First-principles data

## rock-salt lead selenide (Fm3̄m)
OFR2 results
unit cell dimension a: 6.100 angstrom
lab value: a = 6.12 Å (cubic, 298 K)

## trirutile cobalt tantalate
hybrid DFT (HSE06) results
unit cell dimension a: 4.748 angstrom
lattice constant c: 9.144 angstrom
lab value: a = 4.73, c = 9.16 Å (trirutile)

## ErPdBi (F-43m)
revTPSS results
unit cell dimension a: 6.599 angstrom
lab value: a = 6.595 Å (300 K, powder X-ray diffraction)

## indium(I) iodide (Cmcm)
MS2 results
unit cell dimension a: 4.801 angstrom
b lattice parameter: 12.613 angstrom
lattice constant c: 4.761 angstrom
lab value: a = 4.763, b = 12.781, c = 4.909 Å (diffraction, on the paper's own axes)